DFT results

## r-boron nitride (R3m)
r2SCAN meta-GGA results
bulk modulus B0: 131 GPa
observed: bulk modulus = 33.4 GPa (rhombohedral, energy-dispersive XRD)

## monoclinic sodium tetrasilicate (Na2Si4O9) (C2/m)
a learned potential, on a structure that the potential relaxed and DFT didn't results
volume of the MLFF-optimized structure without DFT optimization: 13.38 Å^3/atom
formation energy from a machine-learning potential on its own relaxed structure without DFT relaxation: -2.945 eV atom⁻¹
machine-learned force field energy above the hull of competing phases (MLFF-optimised geometry, not optimised by DFT): 50 meV/atom

## rhombohedral Cu4Hf7S16 (R-3m), neutral S monovacancy
r2SCAN+rVV10 results
change in net spin moment caused by a single vacancy: 0.00 μ_B

## tetragonal CoPt2Zn (P4/mmm), neutral Co monovacancy
r2SCAN meta-GGA results
change in net spin moment caused by a single vacancy: -2.43 μ_B

## rhombohedral Au2AlO2 (R-3m)
r2SCAN meta-GGA results
net magnetization: 0.00 Bohr magnetons per atom

## rhombohedral Sr6CdZr(BO3)6 (R-3)
a hybrid's calculation of manganese's light (HSE06 ΔSCF on r2SCAN+U's structure, scaled to measurement) results
Mn²⁺ emission energy: 2.14 eV

## (0001) rhombohedral NaTi3O2N2 surface (R-3m), slab: large
the study of adsorption in BEEF-vdW (on RPBE's structures) results
standard deviation σ_BEEF of the binding energy of adsorbed CO: 0.11 eV

## rhombohedral Bi12SnO19 (R3)
r2SCAN+rVV10 results
atomic volume: 16.4 Å^3/atom